Computed values

At the MACE-MPA-0 (machine-learned potential) level, trigonal ordered NiSe$_{0.25}$Te$_{0.75}$ [P-3m1] (P-3m1 ordering, 25% unlike pairs) shows a formation energy of -0.20 eV per atom. According to PBE, monoclinic ScIn$_{2}$AlO$_{6}$ [Cm] has a formation energy of -2.32 eV per atom. According to r²SCAN, monoclinic ZrTi$_{2}$N$_{3}$ [C2/m] (-1.2% biaxial strain parallel to (010)) has a density of states within about 0.4 eV of the Fermi level of 0.377 states/eV per atom, an energy relative to the unstrained cell of 5.466 meV/atom and a mean in-plane stress, positive in tension of -6.869 GPa. According to PBE, trigonal EuZn$_{2}$CSe [P3m1] has a net magnetic moment of 1.40 μB per atom. At the PBEsol level, monoclinic ScIn$_{2}$GaN$_{4}$ [Cm] (-1.5% biaxial strain parallel to (001)) shows a theoretical band gap of 0.95 eV. At the PBE level, monoclinic NaLiNi$_{2}$O$_{4}$ [C2/m] (+2% biaxial strain in (001), no Poisson relaxation) shows a net magnetic moment of 0.25 μB per atom. At the BKS (force field) level, tetragonal SiO$_{2}$ [I4$_{1}$/amd] shows a lowest optical phonon at the zone centre (negative if imaginary) of 397.3 cm⁻¹. At the r²SCAN level, rhombohedral H$_{3}$Cu$_{2}$O$_{3}$Cl [R-3m] (+0.8% biaxial strain parallel to (10-10)) (remark: doubtful: the cell's symmetry or starting geometry may have kept it from a lower structure) shows a density of 3.730 g/cm³, a shortest distance from Cu to its first shell of neighbours of 1.959 Å, a longest distance from Cu to its first shell of neighbours of 2.121 Å and a strain normal to the (10-10) plane of -0.953 %. When unstrained H3Cu2O3Cl (paratacamite, R-3m) is measured, the density is 3.75 g/cm³ (calculated from X-ray cell). At the revPBE level, Hf3Zr2C5 [R-3m] (+3.6% shear strain between [0001] and [1-100]) shows a theoretical band gap of 0.00 eV. At the PBEsol level, InN [P63/mmc] shows a volume of 12.9 Å³ per atom. In experiments on InN (P63mc), the volume is 15.39 Å³/atom (diffraction). According to PBEsol, orthorhombic PbZrO$_{3}$ [Pnma] has a volume of 13.9 Å³ per atom. In the lab, PbZrO3 (Pbam) shows a volume of 14.25 Å³/atom (300 K, diffraction). At the rev-vdW-DF2 level, trigonal Hf$_{2}$S$_{2}$SeTe [P3m1] (+2.4% biaxial strain in (0001), no Poisson relaxation) shows an energy relative to the unstrained cell of 13.27 meV/atom and a mean in-plane stress, positive in tension of 3.507 GPa.